Simulation summary

Compound, Space group, Functional, Result, observed
Co3Pt2Cu2, #139, DFT (PBE), mass density 12.96 g/cm³; average nearest-neighbor distance ⟨d_NN⟩ 2.541 Å; unit-cell parameter a 2.687 Å; lattice parameter c 24.64 Å; average of the 12 shortest interatomic distances from the Cu site 2.641 Å, -
CaCdOTe, Cmcm, rev-vdW-DF2, mass density 5.420 g/cm³; average nearest-neighbor distance ⟨d_NN⟩ 2.476 Å; unit-cell parameter a 4.068 Å; b-axis length 14.21 Å; lattice parameter c 6.276 Å; average of the 4 shortest interatomic distances from the Ca site 2.800 Å, -
Pb2GeSiO8, #35, DFT (PBEsol), mass density 7.977 g/cm³; average nearest-neighbor distance ⟨d_NN⟩ 1.893 Å; unit-cell parameter a 6.532 Å; b-axis length 6.558 Å; lattice parameter c 6.252 Å; average of the 6 shortest interatomic distances from the Pb site 2.150 Å, -
PdNiP, #189, DFT (PBE), mass density 8.494 g/cm³; average nearest-neighbor distance ⟨d_NN⟩ 2.344 Å; unit-cell parameter a 6.025 Å; lattice parameter c 3.658 Å; average of the 11 shortest interatomic distances from the Pd site 2.685 Å, -
PtCoB2, #31, DFT (PBE), mass density 11.88 g/cm³; average nearest-neighbor distance ⟨d_NN⟩ 1.964 Å; unit-cell parameter a 3.021 Å; b-axis length 6.630 Å; lattice parameter c 3.848 Å; average of the 7 shortest interatomic distances from the Pt site 2.465 Å, -
Ta2WSi6, #21, DFT (PBEsol), mass density 9.423 g/cm³; average nearest-neighbor distance ⟨d_NN⟩ 2.547 Å; unit-cell parameter a 4.699 Å; b-axis length 8.214 Å; lattice parameter c 6.521 Å; average of the 10 shortest interatomic distances from the W site 2.662 Å, -
NiRu2, #139, DFT (PBEsol), mass density 11.56 g/cm³; average nearest-neighbor distance ⟨d_NN⟩ 2.590 Å; unit-cell parameter a 2.634 Å; lattice parameter c 10.80 Å; average of the 12 shortest interatomic distances from the Ru site 2.605 Å, -
Ga2Al3Sb2As3, #8, DFT (PBE), mass density 4.377 g/cm³; average nearest-neighbor distance ⟨d_NN⟩ 2.530 Å; unit-cell parameter a 21.78 Å; b-axis length 4.204 Å; lattice parameter c 5.930 Å; interaxial angle β in the conventional cell 105.7 °, -
AlSn, #194, DFT (PBE), mass density 4.997 g/cm³; average nearest-neighbor distance ⟨d_NN⟩ 2.858 Å; unit-cell parameter a 4.486 Å; lattice parameter c 5.555 Å; average of the 8 shortest interatomic distances from the Al site 2.899 Å, -
Ga3P2Sb, #156, DFT (PBEsol), mass density 4.771 g/cm³; average nearest-neighbor distance ⟨d_NN⟩ 2.396 Å; unit-cell parameter a 4.005 Å; lattice parameter c 9.844 Å; average of the 4 shortest interatomic distances from the P site 2.403 Å, -
Y2Ga2AlN5, #166, DFT (PBEsol), mass density 6.178 g/cm³; average nearest-neighbor distance ⟨d_NN⟩ 2.198 Å; unit-cell parameter a 3.187 Å; lattice parameter c 37.98 Å; average of the 6 shortest interatomic distances from the Ga site 2.185 Å, -
SrScCuS3, #63, DFT (PBEsol), mass density 4.177 g/cm³; average nearest-neighbor distance ⟨d_NN⟩ 2.443 Å; unit-cell parameter a 3.787 Å; b-axis length 12.76 Å; lattice parameter c 9.622 Å; average of the 6 shortest interatomic distances from the Sc site 2.598 Å, "a = 3.832, b = 12.85, c = 9.715 Å (KZrCuS3 type, orthorhombic, single crystal, Cmcm setting, single-crystal XRD, on the paper's own axes)"
WMoTe4, #187, rev-vdW-DF2, mass density 8.611 g/cm³; average nearest-neighbor distance ⟨d_NN⟩ 2.734 Å, -
Co4InAlB4, Cmmm, r2SCAN meta-GGA, mass density 7.306 g/cm³; average nearest-neighbor distance ⟨d_NN⟩ 2.001 Å; unit-cell parameter a 2.979 Å; b-axis length 11.30 Å; lattice parameter c 5.681 Å; average of the 6 shortest interatomic distances from the Co site 2.122 Å, -
A15 V3Co, -, DFT (PBEsol), mass density 7.270 g/cm³; average nearest-neighbor distance ⟨d_NN⟩ 2.363 Å; unit-cell parameter a 4.591 Å; average of the 12 shortest interatomic distances from the Co site 2.566 Å, a = 4.68 Å (A15)
PbCdS2, #8, rev-vdW-DF2, mass density 6.684 g/cm³; average nearest-neighbor distance ⟨d_NN⟩ 2.689 Å; unit-cell parameter a 11.76 Å; b-axis length 3.932 Å; lattice parameter c 4.126 Å; interaxial angle β in the conventional cell 90.11 °, -